First-principles data

With r2SCAN, we obtain for BaMnON (space group Cmcm) a maximum local moment m_max of 2.95 Bohr magnetons, a μ_0M_s of 0.00 T and an energetic preference for ferromagnetism over the lowest-lying alternative ordering of -186 meV per magnetic atom.
With HSE06, we obtain for Hf₂TiO₆ (space group P2₁/c) (no spin) a V/N of 10.9 Å3/atom.
Calculations on Ca₂BN₂Cl (space group R3̄m) with PBEsol yield an enthalpy of formation of -1.58 eV/atom.
With r2SCAN, we obtain for KSbS₂ (space group C2/c) a net spin moment of 0.00 μB/atom.
Calculations on Li₂CuAlP₂ (space group P4̄m2) with r2SCAN+rVV10 yield an enthalpy of formation of -0.62 eV/atom.
Calculations on Ba₂IrTaSe₆ (space group P3̄m1) with HSE06 yield a calculated VBM–CBM gap of 1.11 eV.
Calculations on TlCuSe (space group Pnma) with r2SCAN yield a V/N of 23.7 Å3/atom.
Calculations on CuMnP₂Se₆ (space group C2) with r2SCAN+rVV10 yield an enthalpy of formation of -0.32 eV/atom.
Calculations on CsNaCdO₂ (space group C2/m) with DD-r2SCANH with spin-orbit coupling yield a smallest vertical gap relative to the band gap E_g, both from DD-r2SCANH of 0.05 eV.
With r2SCAN+U, we obtain for Ag₃Mn₂Sb₃O₁₂ (space group R3) a V/N of 12.8 Å3/atom.
Calculations on OsBi₄Br₂ (space group C2/m) with HSE06 yield a calculated VBM–CBM gap of 1.04 eV.
With r2SCAN+rVV10, we obtain for RbAuBr₂ (space group Pnma) a density of 5.57 g cm⁻³, a formation energy ΔE_cp relative to the most competing phases of 57 meV per atom and an atomization energy per atom of 2.94 eV/atom.
Calculations on W3Ir2B13 (space group P-6m2) with r2SCAN yield a density of 11.15 g cm⁻³, a formation energy ΔE_cp relative to the most competing phases of 30 meV per atom, an atomization energy per atom of 6.83 eV/atom and a Fermi-level density of states of 0.27 per eV per atom.
Calculations on HgAl₂O₄ (space group Pnnm) with r2SCAN yield a net spin moment of 0.00 μB/atom.
With a Pourbaix diagram (r2SCAN, with tabulated energies of ions and oxides), we obtain for NiTeSe (space group C2/m) a fraction of non-O, non-H atoms dissolved or released as gas at pH 0 and 0 V of 67 %, a volume ratio of oxygen-containing solid products to the parent phase at pH 0 and 0 V of 0.0 and a thermodynamic driving force for aqueous decomposition at pH 0 and a potential of 0 V of 0.17 eV/atom.
With r2SCAN, we obtain for K₂Be₅H₁₂ (space group P1) a net spin moment of 0.00 μB/atom.
With r2SCAN, we obtain for HfW₃O₈ (space group P3m1) a net spin moment of 0.00 μB/atom.
With DD-r2SCANH with spin-orbit coupling, we obtain for LiCu₂VO₄ (space group Pc) a smallest vertical gap relative to the band gap E_g, both from DD-r2SCANH of 0.16 eV.
Calculations on RbAuTe₂ (space group P4/mbm) with r2SCAN yield a net spin moment of 0.00 μB/atom.
Calculations on Cs₂GaAlH₄ (space group Pmma) with HSE06 yield a calculated VBM–CBM gap of 1.30 eV.
With HSE06, we obtain for perovskite LuGaO3 (space group Pnma) a V/N of 10.7 Å3/atom.
Calculations on TlPb2Te4 (space group P-3m1) with r2SCAN+rVV10 yield a V/N of 34.1 Å3/atom.
With HSEsol, we obtain for KMg2AlTe4 (space group P3121) a calculated smallest valence-to-conduction band separation at the same k-point of 3.01 eV, a calculated E_gap with SO coupling of 2.77 eV, a density of 3.82 g cm⁻³ and a formation energy ΔE_cp relative to the most competing phases of 38 meV per atom.
Calculations on Li₂MgF₄ (space group Cmmm) (no spin) with r2SCAN+rVV10 yield a density of 2.73 g cm⁻³ and an atomization energy per atom of 4.64 eV/atom.
With PBE, we obtain for Tm2Pt2In (space group P4/mbm) a density of 12.98 g cm⁻³, a formation energy ΔE_cp relative to the most competing phases of 16 meV per atom and a Fermi-level density of states of 0.58 per eV per atom.
With PBE, we obtain for Cu₂WO₄ (space group Fd3̄m) a V/N of 80.8 Å3/atom. When Cu2WO4 (P1) is measured, the volume is 12.58 Å³/atom (diffraction).
Calculations on Nb₂MoB₂ (space group P4/mbm) with PBE yield a net spin moment of 0.00 μB/atom.
Calculations on EuGa₂ (space group Imma) with PBE yield an enthalpy of formation of -0.58 eV/atom.
Calculations on Y₂U₂S₃ (space group R3̄m) with r2SCAN yield a density of 8.85 g cm⁻³, a formation energy ΔE_cp relative to the most competing phases of 20 meV per atom, an atomization energy per atom of 5.78 eV/atom and a Fermi-level density of states of 0.63 per eV per atom.
With r2SCAN, we obtain for layered LiMoO2 (space group R-3m) a density of 6.30 g cm⁻³, a formation energy ΔE_cp relative to the most competing phases of 103 meV per atom, an atomization energy per atom of 5.23 eV/atom and a Fermi-level density of states of 0.23 per eV per atom.
With RPBE against the same mixture, we obtain for CsInTe₃ (space group P2₁/c) (compare: mixture) a RPBE energy relative to the mixture of competing phases of -34 meV per atom.
With r2SCAN, we obtain for YPO4 (space group Cmcm) a net spin moment of 0.00 μB/atom.